{"compound": "Br6Cs2GaNa", "space_group": "Fm-3m, no. 225", "system": "at the lattice parameters of Cs2NaInBr6", "method": "r2SCAN", "remark": "without LO-TO splitting", "highest phonon wavenumber at q = 0 (without LO–TO splitting) [cm^-1]": 171}
{"compound": "MgO3Si", "space_group": "Ibam, no. 72", "system": "applied [001]–[010] shear of +3.38%", "method": "PET-OMat-S (machine-learned potential)", "remark": "without LO-TO splitting", "highest phonon wavenumber at q = 0 (without LO–TO splitting) [cm^-1]": 1086, "observed": "unstrained MgO3Si (R-3): highest zone-centre phonon = 802 cm⁻¹ (powder, 293 K, Raman spectroscopy)"}